Computed values

formula; symmetry; case; functional; remark; result; measured
AsIn₃P₂; #119; -; mBJ; -; me* 0.09 mₑ; -
GaIn₂N₃; #139; -; LDA; doubtful; me* 0.24 mₑ; -
MoN₂Zr; #129; -; SevenNet-0 (machine-learned potential); -; "stiffness matrix element C44 12.40 GPa; Poisson's ratio (Voigt–Reuss–Hill average) 0.409"; -
B₂CLaNi₂; #139; -; PBE; -; volume per atom 11.8 Å³ per atom; -
N₂SiZn; #166; +1.6% biaxial strain in the (0001) plane; mBJ; doubtful; me* 0.45 mₑ; -
WC-type NNb; -; -; RPBE+SOC; -; volume per atom 11.1 Å³ per atom; volume = 10.44 Å³/atom (diffraction)
GeSiC2; R3m; -3.6% biaxial strain in the (11-20) plane; PBEsol; -; "Hill-averaged shear modulus GH 152.4 GPa; Young's modulus (Voigt–Reuss–Hill average) 375.6 GPa; elastic strain energy 47.81 meV/atom; direction-averaged in-plane stress σip (positive for tension) -19.29 GPa; Poisson's ratio (Voigt–Reuss–Hill average) 0.232; isotropic aggregate VP 9.571 km s⁻¹"; -
RuAl; P213; -; PET-OMAD-S (machine-learned potential); -; volume per atom 13.7 Å³ per atom; RuAl (Pm-3m): volume = 13.39 Å³/atom (diffraction)
fluorite-type CoSi2; Fm-3m; -1% uniaxial strain along [001]; PBEsol; -; "density of states within about 0.2 eV of the Fermi energy 0.339 states/eV per atom; mean magnitude of the group velocity on the Fermi surface 7.523 10⁵ m/s; direction-averaged Drude plasma frequency 6.463 eV; intraband plasma frequency ωp (E ∥ ab) 6.496 eV; intraband plasma frequency ωp (E ∥ c) 6.397 eV; orientation-averaged ρλ product 9.221 10⁻¹⁶ Ω m²"; unstrained CoSi2 (Fm-3m): plasma energy = 5.8 eV (optical)
B₂Ti; #191; on the lattice of VB2; r2SCAN; -; density of states within about 0.2 eV of the Fermi energy 0.092 states/eV per atom; -
AlInO₃; #160; +2.4% biaxial strain in the (0001) plane; HSE06; -; calculated band gap 3.63 eV; -
CCaN₂; #166; +1.6% biaxial strain in the (0001) plane, other dimensions held; r2SCAN; -; "harmonic mean of the directional hole effective masses 0.896 mₑ; elastic strain energy 2.654 meV/atom; direction-averaged in-plane stress σip (positive for tension) 2.137 GPa"; -
Ga₃Pt₂; #164; +1.5% biaxial strain in the (0001) plane; PBEsol; -; "phonon-limited in-plane resistivity ρab at room temperature 14.78 μΩ·cm; c-axis electron-phonon resistivity at room temperature 25.03 μΩ·cm; electron-phonon coupling strength λ 0.410; conduction-electron mean free path at room temperature 10.46 nm"; -
zinc-blende CdTe; #216; +0.5% biaxial strain in the (001) plane; PET-OMat-S+D3(BJ) (machine-learned potential); -; "elastic strain energy 0.113 meV/atom; direction-averaged in-plane stress σip (positive for tension) 0.116 GPa"; -
MgZnO2; R3m; +2.25% uniaxial strain along [11-20]; PBEsol; -; "Hill-averaged shear modulus GH 41.79 GPa; Young's modulus (Voigt–Reuss–Hill average) 113.2 GPa; elastic strain energy 1.846 meV/atom; uniaxial stress σ (positive in tension) 2.415 GPa; Poisson's ratio (Voigt–Reuss–Hill average) 0.354"; -
GeSi₂Sn; #115; -1% biaxial strain in the (001) plane; PBEsol; -; "stiffness matrix element C44 55.88 GPa; elastic strain energy 1.880 meV/atom; direction-averaged in-plane stress σip (positive for tension) -1.269 GPa; Poisson's ratio (Voigt–Reuss–Hill average) 0.241; isotropic aggregate VP 5.583 km s⁻¹; vt (polycrystal) 3.262 km s⁻¹"; -